DFT results

Crystal  Space group  Method  Remark  Result  experiment
potassium chromium vanadium oxide KCrV₂O₇  No. 13  r²SCAN+U  the magnetic order is undecided  largest local moment 2.38 μ_B; magnetization 0.26 T; energy by which FM order is favored over the best competing order 0.0 meV per magnetic atom  -
europium gold germanide EuAuGe  No. 155  r2SCAN meta-GGA  -  largest local moment 6.75 μ_B; magnetization 1.16 T; unsigned degree of spin polarisation at EF 83 %; energy by which FM order is favored over the best competing order 0.0 meV per magnetic atom  -
tantalum vanadium cobalt antimonide TaVCo₂Sb₂  No. 122  DFT (PBE)  -  largest local moment 1.76 μ_B; magnetization 0.22 T; unsigned degree of spin polarisation at EF 100 %; energy by which FM order is favored over the best competing order 50.6 meV per magnetic atom  -
Mn₄Ba₂SbP₃  No. 99  r²SCAN+rVV10  -  largest local moment 3.77 μ_B; magnetization 0.00 T; energy by which FM order is favored over the best competing order -447 meV per magnetic atom  -
Y-Sc-Ni-Bi compound Y₄ScNi₂Bi  No. 140  r2SCAN meta-GGA  -  largest local moment 0.32 μ_B; magnetization 0.00 T; unsigned degree of spin polarisation at EF 0.0 %; energy by which FM order is favored over the best competing order -19 meV per magnetic atom  -
niobium iron germanide NbFeGe  No. 189  DFT (PBE)  -  largest local moment 1.86 μ_B; magnetization 0.00 T; unsigned degree of spin polarisation at EF 0.0 %; energy by which FM order is favored over the best competing order -40 meV per magnetic atom  -
Y3Fe2S8  R-3m  r2SCAN meta-GGA  the magnetic order is undecided  largest local moment 3.58 μ_B; magnetization 0.34 T; unsigned degree of spin polarisation at EF 98 %; energy by which FM order is favored over the best competing order 0.0 meV per magnetic atom  -
Rh2MnSb  I4/mmm  DFT (PBE)  -  largest local moment 3.70 μ_B; magnetization 0.80 T; unsigned degree of spin polarisation at EF 0.0 %; energy by which FM order is favored over the best competing order 13 meV per magnetic atom  -
copper titanium oxide Cu₃TiO₄  No. 12  r2SCAN meta-GGA  -  largest local moment 0.62 μ_B; magnetization 0.00 T; energy by which FM order is favored over the best competing order -5 meV per magnetic atom  -
AgCuCl4  P2/c  r²SCAN+D4  the magnetic order is undecided  largest local moment 0.10 μ_B; magnetization 0.00 T; unsigned degree of spin polarisation at EF 50 %; energy by which FM order is favored over the best competing order 0.1 meV per magnetic atom  -
NiMnO₅As  No. 15  r2SCAN meta-GGA  -  largest local moment 3.32 μ_B; magnetization 0.25 T; energy by which FM order is favored over the best competing order -17 meV per magnetic atom  -
iron titanium iodide Fe₂TiI₆  No. 12  r²SCAN+U+rVV10  -  largest local moment 3.63 μ_B; magnetization 0.00 T; energy by which FM order is favored over the best competing order -12 meV per magnetic atom  -
tantalum iron carbide Ta₃Fe₃C  No. 227  r2SCAN meta-GGA  -  largest local moment 2.55 μ_B; magnetization 0.76 T; unsigned degree of spin polarisation at EF 59 %; energy by which FM order is favored over the best competing order 143 meV per magnetic atom  -
GdFeO3-type MnBiO₃  -  r²SCAN+U  -  largest local moment 3.39 μ_B; magnetization 0.77 T; energy by which FM order is favored over the best competing order 10.6 meV per magnetic atom  MnBiO3 (monoclinic distorted perovskite, C2/c): saturation moment per atom = 0.72 μB (ceramic, 5 K, magnetometry); MnBiO3 (monoclinic perovskite, C2): ordered moment = 3.2 μB (for Mn, 20 K, neutron powder diffraction)
FeCuGeO₄  No. 74  r²SCAN+rVV10  the magnetic order is undecided  largest local moment 3.66 μ_B; magnetization 0.80 T; unsigned degree of spin polarisation at EF 100 %; energy by which FM order is favored over the best competing order 1 meV per magnetic atom  -
RbMnO2  P-4  r2SCAN meta-GGA  -  largest local moment 3.27 μ_B; magnetization 0.18 T; unsigned degree of spin polarisation at EF 38 %; energy by which FM order is favored over the best competing order -10 meV per magnetic atom  -
Fe-Co-Ga compound Fe₇Co₅Ga₄  No. 215  DFT (PBE)  -  largest local moment 2.62 μ_B; magnetization 1.29 T; unsigned degree of spin polarisation at EF 37 %; energy by which FM order is favored over the best competing order 461 meV per magnetic atom  -
U3Rh3Ga8  Imm2  r2SCAN meta-GGA  -  largest local moment 2.26 μ_B; magnetization 0.00 T; unsigned degree of spin polarisation at EF 0.0 %; energy by which FM order is favored over the best competing order -17 meV per magnetic atom  -
Mn2CuGe  P4/mmm  r2SCAN meta-GGA  -  largest local moment 3.75 μ_B; magnetization 0.00 T; unsigned degree of spin polarisation at EF 0.0 %; energy by which FM order is favored over the best competing order -52.8 meV per magnetic atom  -
norsethite-type BaMnC₂O₆  No. 166  r²SCAN+U  -  largest local moment 4.26 μ_B; magnetization 0.00 T; energy by which FM order is favored over the best competing order -11 meV per magnetic atom  -
α-CrO₂H  No. 166  r²SCAN+rVV10  -  largest local moment 2.40 μ_B; magnetization 0.00 T; energy by which FM order is favored over the best competing order -22.7 meV per magnetic atom  -
1T-VCl₂  -  r²SCAN+U  -  largest local moment 2.49 μ_B; magnetization 0.00 T; energy by which FM order is favored over the best competing order -27 meV per magnetic atom  -
perovskite CrNdO₃  -  r2SCAN meta-GGA  4f moments left out  largest local moment 2.34 μ_B; magnetization 0.00 T; energy by which FM order is favored over the best competing order -58 meV per magnetic atom  ordered moment = 2.6 μB (orthorhombic perovskite, for Cr, neutron diffraction)
lithium iron chromium oxide LiFe₂CrO₄  No. 5  r²SCAN+U  -  largest local moment 3.43 μ_B  -
U₂BN  No. 166  r2SCAN meta-GGA  -  largest local moment 1.67 μ_B; magnetization 0.00 T; unsigned degree of spin polarisation at EF 0.0 %; energy by which FM order is favored over the best competing order -23 meV per magnetic atom  -
iron fluoride FeF₄  No. 63  r²SCAN+U  -  largest local moment 3.21 μ_B; magnetization 0.00 T; energy by which FM order is favored over the best competing order -61 meV per magnetic atom  -
silver fluoride AgF₂  No. 92  r2SCAN meta-GGA  -  largest local moment 0.51 μ_B; magnetization 0.00 T; energy by which FM order is favored over the best competing order -98.6 meV per magnetic atom  AgF2 (orthorhombic, Pbca): ordered moment = 0.66 μB (for Ag, 4.2 K)
uranium neptunium tungsten boride UNpWB₆  No. 55  r2SCAN meta-GGA  -  largest local moment 2.97 μ_B; energy by which FM order is favored over the best competing order -19.1 meV per magnetic atom  -
vanadium fluoride V₂F₅  No. 5  r²SCAN+U  the magnetic order is undecided  largest local moment 1.96 μ_B; magnetization 0.69 T; unsigned degree of spin polarisation at EF 100 %; energy by which FM order is favored over the best competing order 3 meV per magnetic atom  -
lutetium vanadium germanide LuVGe  No. 129  r2SCAN meta-GGA  the magnetic order is undecided  largest local moment 0.16 μ_B; magnetization 0.13 T; unsigned degree of spin polarisation at EF 40 %; energy by which FM order is favored over the best competing order 2 meV per magnetic atom  -
strontium manganese oxide Sr₃Mn₂O₇  No. 139  r²SCAN+rVV10  -  largest local moment 2.40 μ_B; magnetization 0.00 T; energy by which FM order is favored over the best competing order -84 meV per magnetic atom  -
BaCo₂As₂O₈  No. 148  r²SCAN+U  the magnetic order is undecided  largest local moment 2.62 μ_B; magnetization 0.41 T; energy by which FM order is favored over the best competing order 0.0 meV per magnetic atom  ordered moment = 2.5 μB (single crystal, for Co, 1.8 K, VSM)